Computed values

CaCu2GeSi (I4mm)
functional: MACE-MPA-0 (machine-learned potential)
remark: without LO-TO splitting
ω_max(Γ): 321 cm^-1

AuHf5 (P4/mmm, no. 123)
functional: MACE-MPA-0 (machine-learned potential)
remark: without LO-TO splitting
ω_max(Γ): 132 cm^-1

C2GeSbTi4 (P-6m2, no. 187)
functional: DFT (PBEsol)
remark: without LO-TO splitting
ω_max(Γ): 626 cm^-1

In2Ir (C2/m, no. 12), (001) in-plane biaxial strain of +3%
functional: MACE-MPA-0 (machine-learned potential)
remark: without LO-TO splitting
ω_max(Γ): 154 cm^-1

GaMgSe2Te2Tl (C2, no. 5)
functional: HSE06 hybrid DFT
remark: without LO-TO splitting
ω_max(Γ): 257 cm^-1

ordered Sr0.5Ca0.5YAu2Zn2 (C2/m, no. 12), (001) in-plane biaxial strain of -1.2%
functional: r2SCAN meta-GGA
remark: without LO-TO splitting
ω_max(Γ): 192 cm^-1

Al2RuTi (F-43m, no. 216)
functional: DFT-LDA
remark: without LO-TO splitting
ω_max(Γ): 385 cm^-1

F6FeLa (Fm-3m, no. 225), +1.6% (110) biaxial strain, out-of-plane dimension fixed
functional: r2SCAN meta-GGA
remark: without LO-TO splitting
ω_max(Γ): 576 cm^-1

MoSi2-type Au2Al (I4/mmm), -0.5% biaxial strain in the (001) plane
functional: HSE12
remark: without LO-TO splitting
ω_max(Γ): 200 cm^-1

PdAg (C2/m)
functional: r2SCAN meta-GGA
remark: without LO-TO splitting
ω_max(Γ): 199 cm^-1

AgCsPo (P4/nmm, no. 129)
functional: r2SCAN meta-GGA
remark: without LO-TO splitting
ω_max(Γ): 86 cm^-1

Ba2IrO4 (I4/mmm, no. 139), +2.4% shear deformation between [100] and [001]
functional: DFT (PBEsol)
remark: without LO-TO splitting
ω_max(Γ): 593 cm^-1

CCaNi (P42/mmc, no. 131), in the CaNiN lattice
functional: WC
remark: without LO-TO splitting
ω_max(Γ): 930 cm^-1

ordered Ta0.5Nb0.5Mo4 (Cmmm, no. 65), (001) in-plane biaxial strain of +2%
functional: MACE-MPA-0 (machine-learned potential)
remark: without LO-TO splitting
ω_max(Γ): 239 cm^-1

Nb3Ni (Pm-3n, no. 223)
functional: HISS
remark: without LO-TO splitting
ω_max(Γ): 332 cm^-1

CuLuSe2 (P3m1, no. 156)
functional: HSE06 hybrid DFT
remark: without LO-TO splitting
ω_max(Γ): 231 cm^-1

AsB4P2Sb (Amm2, no. 38), at 7.5 GPa
functional: r2SCAN meta-GGA
remark: without LO-TO splitting
ω_max(Γ): 797 cm^-1

Li2NaS4Ta (P-42m, no. 111), (001) in-plane biaxial strain of +4.5%
functional: r2SCAN+D3(BJ)
remark: without LO-TO splitting
ω_max(Γ): 441 cm^-1

GeTaV (Imma, no. 74)
functional: HSE06 hybrid DFT
remark: without LO-TO splitting
ω_max(Γ): 439 cm^-1

As2Mg (I4122, no. 98), +5.4% shear deformation between [110] and [001]
functional: DFT (PBEsol)
remark: without LO-TO splitting
ω_max(Γ): 298 cm^-1

PbSi5Sn2 (P-42m, no. 111), -2.25% uniaxial deformation along [001]
functional: DFT (PBEsol)
remark: without LO-TO splitting
ω_max(Γ): 424 cm^-1

C5Mo2Si2Ti (R3m, no. 160), (0001) in-plane biaxial strain of -2%
functional: PET-OMAD-S (machine-learned potential)
remark: without LO-TO splitting
ω_max(Γ): 798 cm^-1

O6RuScSr2 (Fm-3m, no. 225)
functional: MACE-MPA-0 (machine-learned potential)
remark: not the ground state; without LO-TO splitting
ω_max(Γ): 779 cm^-1

Mg4PbSeTe4 (I4/mmm, no. 139), at 6 GPa
functional: r2SCAN meta-GGA
remark: without LO-TO splitting
ω_max(Γ): 253 cm^-1

K3NaN4Cl2 (Cm)
functional: PET-MAD-S 1.6 (machine-learned potential)
remark: without LO-TO splitting
ω_max(Γ): 1946 cm^-1

Al2Cu2Pt (P3m1, no. 156)
functional: PET-MAD-S 1.6 (machine-learned potential)
remark: without LO-TO splitting
ω_max(Γ): 363 cm^-1

PtS4Zr (Cm, no. 8)
functional: rVV10
remark: without LO-TO splitting
ω_max(Γ): 339 cm^-1

delafossite LaCuO2 (R-3m), +2.4% biaxial strain in the (0001) plane
functional: r2SCAN meta-GGA
remark: without LO-TO splitting
ω_max(Γ): 648 cm^-1
expt.: unstrained LaCuO2 (3-layer polytype, R-3m): highest zone-centre phonon = 652 cm⁻¹ (powder, Raman)

ordered Cd0.4Zn0.6Se0.4Te0.6 (R3m, no. 160)
functional: DFT (PBEsol)
remark: without LO-TO splitting
ω_max(Γ): 226 cm^-1

Rb3ZnF6 (P-1)
functional: PET-MAD-S 1.6 (machine-learned potential)
remark: without LO-TO splitting
ω_max(Γ): 474 cm^-1

ordered CuIn0.5Ga0.5Se0.5Te1.5 (P1, no. 1), at 6 GPa
functional: r2SCAN meta-GGA
remark: without LO-TO splitting
ω_max(Γ): 247 cm^-1

CoAuAg2 (R3m)
functional: MACE-MPA-0 (machine-learned potential)
remark: without LO-TO splitting
ω_max(Γ): 186 cm^-1